First-principles data

Within DFT-PBEsol, FeB-type titanium monoboride(0 0 1) (4.5-Å-thick slab) is found to have a density of states within about 0.2 eV of the Fermi level of 1.008 states/eV per atom.
L12-ordered Fe3Pt was studied in DFT-PBE, where its density of states within about 0.2 eV of the Fermi level equals 1.077 states/eV per atom, its spin polarisation near the Fermi level equals -47.56 % and its largest spin moment on one atom equals 2.657 μB. In the lab, it shows an ordered moment of 2.7 μB (for Fe).